| formula | space group | case | observed | functional | remark | theoretical bandgap energy [eV] |
|---|---|---|---|---|---|---|
| TiRuAuPt | Pmmm, No. 47 | lattice fixed to that of TiRuIrPt | - | TPSS | - | 0.00 |
| L12 AuNi₃ | - | lattice fixed to that of AuCu₃ | - | LDA | - | 0.00 |
| Ga₅AgS₈ | F-43m, No. 216 | - | - | PBEsol | doubtful: the gap is so narrow that the bands may be crossed or inverted | 0.06 |
| rock salt strontium oxide | Fm-3m, No. 225 | - | band gap = 5.7 eV | PBEsol+SOC | - | 3.19 |
| TaAl | P213 | - | TaAl (phase not stated): band gap = 0 eV (metallic, no gap) | TM | - | 0.00 |
| GaTe | R3m | - | GaTe (layered, C2/m): band gap = 1.66 eV (300 K) | rev-vdW-DF2 | doubtful: the gap is so narrow that the bands may be crossed or inverted | 0.07 |
| LaAgAlSi₂ | I4mm, No. 107 | - | - | HSE06 | - | 0.00 |
| Ca₂AuN | R3m, No. 160 | - | - | HSE06 | - | 1.01 |